Ho6Pd2In (space group Immm, No. 71); DFT-r2SCAN; shear modulus: 28 GPa; Young's modulus: 73 GPa
Ca2CuGa (space group P21/m, No. 11); DFT-r2SCAN; magnetic moment: 0.00 μB/atom
RuSn (space group P213, No. 198); DFT-r2SCAN; magnetic moment: 0.00 μB/atom
Tb2PbTe (space group I41/amd, No. 141); DFT-r2SCAN; bulk modulus: 59 GPa
MnPt2Se6 (space group C2/m); r2SCAN+rVV10; volume: 22.4 Å³/atom
Fe2NiGa (space group F-43m); DFT-r2SCAN; largest atomic moment: 2.86 μB; magnetisation: 1.32 T; size of the spin polarisation at Fermi level: 11 %; lead of parallel spins over the best other order: 101 meV per magnetic atom [experiment: saturation moment per atom 1.222 μB (inverse Heusler, Hg2CuTi type, SQUID magnetometry)]
Cu2CdSnSe3S (space group Cm, No. 8), Cu self-interstitial; the study of a defect (r2SCAN, against HSE06's band edges); defect's formation energy in mid-gap, under the growth that favours it: 0.84 eV; interstitial's formation energy in mid-gap, from its element: 0.84 eV
L21 Ru2NbAl, (110) face; DFT-r2SCAN (remark: on (110), next to Nb and Ru); barrier to splitting adsorbed CH4 in r2SCAN: 0.71 eV; barrier to splitting gaseous CH4 in r2SCAN: 0.492 eV; energy of CH4's fragments side by side in r2SCAN: -0.30 eV; transition-state energy for splitting CH4 in r2SCAN: 0.49 eV